DFT results

crystal	space group	system	functional	remark	result	expt.
wurtzite boron monophosphide	-	+2% biaxial strain in (0001), no Poisson relaxation	PET-OMAD-S (machine-learned potential)	-	lowest optical phonon at the zone centre (negative if imaginary) 189.6 cm⁻¹	-
TiNbC2	P4/mmm	-	r2SCAN	-	density of states within about 0.4 eV of the Fermi level 0.293 states/eV per atom	-
cubic lanthanum dihydride	-	-0.5% biaxial strain parallel to (001)	r2SCAN	-	resistivity from phonons at 300 K (in the basal plane) 21.22 μΩ cm; resistivity from phonons at 300 K (along c) 21.88 μΩ cm; electron-phonon coupling constant λ 0.259; electrons' mean free path at 300 K 8.174 nm	unstrained LaH2 (Fm-3m): resistivity = 30 μΩ cm (295 K)
half-Heusler NiYSb	-	P = 4.5 GPa	PET-OMat-S (machine-learned potential)	-	volume 20 Å³/atom	NiYSb (F-43m) at ambient pressure: volume = 20.96 Å³/atom (diffraction)
Ge3Sn	P-4m2	-	r2SCAN	-	formation energy 0.0 eV/atom	-
zincblende zinc monoselenide	-	+1% biaxial strain parallel to (111)	RPBE	-	energy relative to the unstrained cell 1.415 meV/atom; mean in-plane stress, positive in tension 0.896 GPa	-
SnGeSSe	R3m	+3% biaxial strain in (0001), no Poisson relaxation	optB88-vdW	-	energy relative to the unstrained cell 14.73 meV/atom; mean in-plane stress, positive in tension 3.080 GPa	-
zinc-blende ZnS	F-43m	+1% uniaxial strain along [111], other dimensions held	PBEsol	-	mean distance to the nearest neighbour 2.327 Å; shortest distance from Zn to its first shell of neighbours 2.327 Å; longest distance from Zn to its first shell of neighbours 2.333 Å	-
4H-Ag	P63/mmc	-3% biaxial strain in the (0001) plane	r2SCAN	-	volume 17 Å³/atom	unstrained Ag (P63/mmc): volume = 18.04 Å³/atom (diffraction)
hcp Hf	P63/mmc	at 4 GPa	PBEsol	-	resistivity times mean free path, ρλ (in the basal plane) 15.02 10⁻¹⁶ Ω m²; resistivity times mean free path, ρλ (along c) 11.01 10⁻¹⁶ Ω m²	-
antifluorite dilithium telluride	Fm-3m	+2.4% strain along the [111] axis, no transverse cell relaxation	mBJ	-	mean electron effective mass 0.40 m_e	-
β-carborundum	-	under uniaxial strain of +2.4% in the [110] direction	PBEsol	-	hole mass (harmonic mean over directions) 0.489 m_e; energy relative to the unstrained cell 7.663 meV/atom; uniaxial stress, positive in tension 10.23 GPa	unstrained SiC (3C, F-43m): hole mass = 0.45 m_e
fcc La	Fm-3m	-1% biaxial strain in the (001) plane	PBE	-	resistivity times mean free path, ρλ (in the basal plane) 7.818 10⁻¹⁶ Ω m²; resistivity times mean free path, ρλ (along c) 7.539 10⁻¹⁶ Ω m²; energy relative to the unstrained cell 0.884 meV/atom; mean in-plane stress, positive in tension -0.391 GPa	-
rock-salt SrTe	Fm-3m	-1.2% biaxial strain in the (110) plane	PBEsol	-	density 5.036 g/cm³; mean distance to the nearest neighbour 3.264 Å; shortest distance from Sr to its first shell of neighbours 3.264 Å; longest distance from Sr to its first shell of neighbours 3.298 Å; strain normal to the (110) plane 0.847 %	unstrained SrTe (rock-salt, Fm-3m): density = 4.83 g/cm³
D022 Ga3Ta	-	-	PBEsol	doubtful	Drude plasma energy (in the basal plane) 2.721 eV	-
zinc-blende InP	F-43m	-1.5% biaxial strain in the (001) plane	RPBE	-	hole mass (harmonic mean over directions) 0.100 m_e; energy relative to the unstrained cell 3.420 meV/atom; mean in-plane stress, positive in tension -1.312 GPa	unstrained InP (F-43m): hole mass = 0.64 m_e (density-of-states)